DFT results

Crystal; Space group; System; Method; Calculated band gap E_g [eV]; measured
Ti2N; R-3m; on the lattice of Hf2N; HSE06; 0.00; -
rhombohedral Sn2AsS; R-3m, No. 166; uniaxially strained by -1.2% along [11-20]; HISS; 0.00; -
MoSe2; R-3m; -; r2SCAN-L; 0.00; MoSe2 (P63/mmc): band gap 1.09 eV (indirect, bulk)
HfNbZn6; P4/mmm; -; PBEsol; 0.00; -
V5RhSi2; P-4m2; -; r2SCAN; 0.00; -
ZnSiN2; R3m; at 6 GPa; r2SCAN; 1.29; -
cubic germania; Pa-3, No. 205; -; HSE06; 3.09; GeO2 (rutile, P42/mnm): band gap 4.68 eV (10 K, optical absorption)
ZrGa2-type Al2Ti; -; under biaxial strain of -1% in the (100) plane; HSE06; 0.00; -
BaGeAs2O8; C2/m; +0.5% biaxial strain in the (001) plane; DD-r2SCANH; 6.99; -
MgCdSe2; P-4m2; -; DD-r2SCANH; 2.96; -
rhombohedral IrNaS2; R3m, No. 160; -; HSE06; 2.03; -
tetragonal Cu2AgPd3; P4/mmm, No. 123; -; SG4; 0.00; -
Al6P2AsSb3; P3m1; on the lattice of Ga6P2AsSb3; HSE06; 0.97; -
monoclinic ordered Ta0.5Nb0.5As2; Cm, No. 8; -; LDA (VWN); 0.00; -
trigonal Zn4Cd2S3Se3; P3m1, No. 156; under biaxial strain of +1% in the (10-10) plane; DD-RSH-CAM; 2.10; -
orthorhombic B4P3Sb; Amm2, No. 38; uniaxially strained by +0.75% along [100]; r2SCAN; 0.66; -